How well do first-principles methods describe ReI3 (P21/m)?

Volume. Calculations give 36.64 Å³/atom with r²SCAN+rVV10. Experiment gives 35.92 Å³/atom (diffraction).